First-principles data

- NaCuSe2 (Pnnm): HSE computed electronic band gap 0.91 eV
- galaxite (manganese(II) aluminate): HSE computed electronic band gap 4.61 eV
- O16 Sn7 Ti1 (#71): HSE computed electronic band gap 3.39 eV
- NaErF4 (I41/amd): PBE0 (remark: 4f levels left out) computed electronic band gap 9.92 eV
- Bi1 I1 O2 Sr1 (#63): HSE computed electronic band gap 3.82 eV
- hexalithium uranate (#166): HSE computed electronic band gap 4.06 eV
- Er2 Ge1 Si2 (#71): r²SCAN (remark: 4f levels left out) computed electronic band gap 0.00 eV
- Eu1 S4 Tb2 (#122): HSE (remark: 4f levels left out) computed electronic band gap 1.64 eV
- Cd3ZnS4 (P-43m): DD-r2SCANH with spin-orbit coupling computed electronic band gap 2.86 eV
- azoimide (#9): an optimally tuned hybrid computed electronic band gap 7.66 eV
- K3 O8 V3 (#164): HSE computed electronic band gap 2.73 eV
- Bi1 O3 Zn1 (#146): DD-RSH-CAM with spin-orbit coupling computed electronic band gap 1.99 eV
- ordered Sc3.5In1.5N (#65): HSE computed electronic band gap 0.00 eV
- ordered BaZr0.25Ti0.75O3 (#107): r²SCAN computed electronic band gap 2.47 eV
- ordered MoTe0.5Se1.5 (#156): DD-r2SCANH with spin-orbit coupling computed electronic band gap 1.08 eV; vs lab value: MoTe0.5Se1.5 (alloy, P63/mmc): optical gap 1.42 eV (1 layer, photoluminescence peak)
- Mg2V4O9 (Cc): r2SCAN+U computed electronic band gap 0.43 eV